Simulation summary

DFT-PBEsol gives hexagonal WC ((11-20) biaxial strain, ε = -0.75%) a mean atomic volume of 10.2 Å³/atom. When unstrained WC (P-6m2) is measured, the volume is 10.38 Å³/atom (300 K, diffraction).
DFT-HSE06 predicts that HgZn3S2Se2 in Pmm2 has a mean atomic volume of 22.9 Å³/atom.
DFT-PBEsol predicts that Hg6SSeTe4 in P3m1 has a mean atomic volume of 32.1 Å³/atom.
LAK gives TaScO4 in P21 a mean atomic volume of 11.2 Å³/atom.
DFT-PBEsol gives Ba4Zr3O10 in I4/mmm (at 12 GPa) a mean atomic volume of 14.4 Å³/atom.
DFT-PBEsol gives W4V3 in R-3 a mean atomic volume of 14.4 Å³/atom.
DFT-PBEsol predicts that ZnSnPb3Te5 in R3m has a mean atomic volume of 30.6 Å³/atom.
rVV10 predicts that delta-Sb2Te (+3% [11-20] uniaxial strain) has a mean atomic volume of 34.2 Å³/atom.
MACE-MPA-0 (machine-learned potential) predicts that Rb2CdTiO4 in I-4 has a mean atomic volume of 19.6 Å³/atom.
DFT-r2SCAN predicts that Pd2Mg in Pnma has a mean atomic volume of 15.3 Å³/atom.
DFT-r2SCAN gives ZnBa2S3 in Pnma ((001) biaxial strain, ε = +1.6%) a mean atomic volume of 27.4 Å³/atom. In experiments on unstrained ZnBa2S3 (Pnma), the volume is 26.74 Å³/atom (diffraction).
DFT-HSE06 predicts that zircon-type VScO4 in I41/amd ((110) biaxial strain, ε = -3%) has a mean atomic volume of 11.4 Å³/atom. As measured, unstrained VScO4 (I41/amd) has a volume of 11.72 Å³/atom (diffraction).
OFR2 predicts that SnAlCuSc in Pmmm has a mean atomic volume of 17.5 Å³/atom.
DFT-r2SCAN gives La5ZnPb3 in P63/mcm (-0.8% biaxial strain in the (0001) plane) a mean atomic volume of 32.2 Å³/atom.
DFT-r2SCAN predicts that Hf7Mn2 in C2/m has a mean atomic volume of 19.3 Å³/atom.
HSE06+D3(BJ) gives C12H6Se6 in C2/c (at 6 GPa) (remark: doubtful: the cell isn't fully relaxed) a mean atomic volume of 11.6 Å³/atom. In experiments on C12H6Se6 (C2/c) at ambient pressure, the volume is 16.01 Å³/atom (295 K, diffraction).